Th3P4 (I-43d): calculated and measured properties

### Density
| source | value | notes |
|---|---|---|
| hybrid DFT (HSE06) | 8.49 g/cm³ | calculated |
| DFT (r2SCAN) | 8.35 g/cm³ | calculated |
| r2SCAN+rVV10 | 8.41 g/cm³ | calculated |
| experiment | 8.44 g/cm³ | cubic, 298 K |
| experiment | 8.506 g/cm³ | X-ray |
| experiment | 8.59 g/cm³ | X-ray |

### Band gap
| source | value | notes |
|---|---|---|
| HSE06 with spin-orbit coupling | 0.55 eV | calculated |
| hybrid DFT (HSE06) | 0.65 eV | calculated |
| TASK | 0.79 eV | calculated |
| DFT (r2SCAN) | 0.53 eV | calculated |
| r2SCAN+rVV10 | 0.49 eV | calculated |
| experiment | 0.43 eV | Th3P4 type |
| experiment | 0.44 eV | experimental value quoted from Schoenes et al. |

### Volume
| source | value | notes |
|---|---|---|
| r2SCAN+rVV10 | 23.09 Å³/atom | calculated |
| DFT (r2SCAN) | 23.31 Å³/atom | calculated |
| hybrid DFT (HSE06) | 22.89 Å³/atom | calculated |
| experiment | 22.72 Å³/atom | diffraction |
| experiment | 22.85 Å³/atom | diffraction |